{"compound": "ScTiPbN", "space_group": "P-3m1", "system": "P-3m1 order with 17% unlike pairs", "method": "r²SCAN+SOC", "average volume per atom [A^3/atom]": 16}
{"compound": "PtPdSe2O6", "space_group": "P-1", "system": "-1% [001] uniaxial strain", "method": "rev-vdW-DF2", "average volume per atom [A^3/atom]": 15}
{"compound": "SmOH", "space_group": "R-3m", "method": "SevenNet-l3i5 (machine-learned potential)", "average volume per atom [A^3/atom]": 14}
{"compound": "U2AsN2", "space_group": "P-3m1", "method": "r2SCAN", "average volume per atom [A^3/atom]": 17}
{"compound": "ordered HgSe0.75Te0.25", "space_group": "R3m", "system": "biaxially strained by +2% in the (0001) plane", "method": "PBEsol", "average volume per atom [A^3/atom]": 31}
{"compound": "LaPdAs", "space_group": "I41md", "method": "r2SCAN", "average volume per atom [A^3/atom]": 23}
{"compound": "PtCo2SiGe", "space_group": "Amm2", "method": "PBEsol", "average volume per atom [A^3/atom]": 14}
{"compound": "CuSr", "space_group": "I4/mmm", "method": "MS-B86bl", "average volume per atom [A^3/atom]": 34}
{"compound": "AlCu3Ta", "space_group": "Cmcm", "method": "MACE-MPA-0 (machine-learned potential)", "remark": "doubtful: it relaxed to a cell whose proportions differ from the given one's by over 8%", "average volume per atom [A^3/atom]": 14}
{"compound": "Ga7Bi3As2Sb2", "space_group": "R3m", "method": "r2SCAN", "average volume per atom [A^3/atom]": 28}
{"compound": "BaSbAs2", "space_group": "C2/m", "method": "r2SCAN", "average volume per atom [A^3/atom]": 30}
{"compound": "AuNi3O", "space_group": "Pm-3m", "method": "PBEsol", "average volume per atom [A^3/atom]": 11}
{"compound": "GaNiLu2", "space_group": "P4/mmm", "method": "SG4", "average volume per atom [A^3/atom]": 19}
{"compound": "rutile MgF2", "space_group": "P42/mnm", "system": "biaxially strained by -1% in the (001) plane", "method": "r²SCAN+D3(BJ)", "average volume per atom [A^3/atom]": 10, "lab value": "unstrained MgF2 (P42/mnm): volume 10.73 Å³/atom (diffraction)"}
{"compound": "C2N2Se3", "space_group": "Pnma", "system": "under 1 GPa pressure", "method": "r²SCAN+D4", "average volume per atom [A^3/atom]": 20, "lab value": "C2N2Se3 (Pnma) at ambient pressure: volume 21.32 Å³/atom (125 K, diffraction)"}
{"compound": "ZnNi3", "space_group": "I4/mmm", "method": "r2SCAN", "average volume per atom [A^3/atom]": 11}
{"compound": "ordered Hf0.25Zr0.5Ti0.25S2", "space_group": "C222", "method": "WC", "average volume per atom [A^3/atom]": 22}
{"compound": "Co2N", "space_group": "P42/mnm", "method": "SCAN", "average volume per atom [A^3/atom]": 9, "lab value": "Co2N (Pnnm): volume 9.52 Å³/atom (diffraction)"}
{"compound": "ordered GaAs0.4Sb0.6", "space_group": "R3m", "system": "biaxially strained by -0.75% in the (0001) plane", "method": "r2SCAN", "average volume per atom [A^3/atom]": 26}
{"compound": "CrFe4Rh", "space_group": "F-43m", "system": "+2.25% biaxial strain in the (001) plane", "method": "r2SCAN", "remark": "doubtful", "average volume per atom [A^3/atom]": 13}
{"compound": "B2 RhZr", "method": "PBEsol", "average volume per atom [A^3/atom]": 17, "lab value": "volume 17.89 Å³/atom (diffraction)"}
{"compound": "Sr2ZnPBi", "space_group": "Cmc21", "system": "at 2 GPa", "method": "PET-MAD-S 1.6+D3(BJ) (machine-learned potential)", "average volume per atom [A^3/atom]": 27}
{"compound": "ScY2LaP4", "space_group": "Imma", "system": "62% unlike-species pairs, Imma ordering", "method": "r2SCAN", "average volume per atom [A^3/atom]": 23}
{"compound": "C8H26Al2N4", "space_group": "P-1", "system": "under 3 GPa pressure", "method": "SevenNet-0+D3(BJ) (machine-learned potential)", "average volume per atom [A^3/atom]": 7}